| Formula | Symmetry | experimental value | Method | Result |
|---|---|---|---|---|
| CuVF6 | P-1 | - | r2SCAN+U | largest atomic magnetic moment 0.77 Bohr magnetons; magnetic polarization J 0.00 T; energy advantage of parallel spin alignment over the best alternative arrangement -28 meV per magnetic atom |
| MgIn2Te4 | I-4 | - | an optimally tuned hybrid with spin-orbit coupling | calculated band-gap energy 2.05 eV |
| K2Ga2Ti3O10 | R3, No. 146 | - | r2SCAN | net magnetic moment μ 0.00 μB/atom |
| cristobalite-type phosphorus oxynitride | I2_12_12_1, No. 24 | PON (alloy, I-42d): formation enthalpy = -371.7 kJ/mol (298 K, high-temperature solution calorimetry in sodium molybdate melt) | r2SCAN | enthalpy of formation -1.28 eV per atom |
| LaMnAgGe2 | I-4m2 | - | r2SCAN | enthalpy of formation -0.56 eV per atom |
| cadmium metaborate | C2/c, No. 15 | - | HSE06 | volume 10.8 Å³/atom |
| LiLa2ReO6 | P21/c | - | PBE | net magnetic moment μ 0.00 μB/atom |
| CoZn3 | Pm-3m, No. 221 | - | r2SCAN | net magnetic moment μ 0.00 μB/atom |